Computed values

| crystal | symmetry | case | method | volume [Å³ per atom] | experiment |
|---|---|---|---|---|---|
| In2AlP2Sb | P3m1 | - | PET-OMAD-S (machine-learned potential) | 26.3 | - |
| intermetallic PtAu | P4/mmm | - | DFT-PBE | 16.7 | - |
| YTaO4 | I41/amd | - | DFT-PBEsol | 14.5 | YTaO4 (P2/c): volume = 12.25 Å³/atom (diffraction) |
| ZrTi2NbN4 (zirconium titanium niobium nitride) | P4mm | - | DFT-PBEsol | 10.3 | - |
| intermetallic Nb3Al | Immm | - | DFT (r2SCAN) | 17.6 | - |
| intermetallic TiAl | P-3m1 | - | SCAN | 16.6 | - |
| InGaO3 II | - | - | PBE+D3(BJ) | 12.0 | volume = 11.42 Å³/atom (diffraction) |
| TiZrN2 | P-6m2 | - | DFT (r2SCAN) | 10.8 | - |
| tetragonal PbTiO3 | P4mm | biaxially strained by -1% in the (001) plane | LAK | 13.9 | unstrained PbTiO3 (P4mm): volume = 12.66 Å³/atom (90 K, diffraction) |
| β1-NiZn | - | - | AM05 | 11.5 | volume = 12.19 Å³/atom (diffraction) |
| B2 PdCu | Pm-3m | biaxially strained by +2.4% in the (001) plane | DFT-PBE | 13.8 | unstrained PdCu (Pm-3m): volume = 13.34 Å³/atom (diffraction) |
| anatase TiO2 | I41/amd | at 2.5 GPa | DFT-PBEsol | 11.2 | TiO2 (I41/amd) at ambient pressure: volume = 12.01 Å³/atom (diffraction) |
| NaSbF6 | Fm-3m | - | PET-OMat-S (machine-learned potential) | 19.0 | volume = 17.13 Å³/atom (diffraction) |
| α-Zr | P63/mmc | - | PET-OMAD-S (machine-learned potential) | 22.5 | volume = 23.28 Å³/atom (diffraction) |
| 3C-SiC | F-43m | -1% strain applied along the [001] axis | DFT (LDA) | 10.1 | unstrained SiC (F-43m): volume = 10.35 Å³/atom (diffraction) |
| CuAl2-type Ta2Ni | - | - | DFT (r2SCAN) | 15.5 | volume = 15.55 Å³/atom (diffraction) |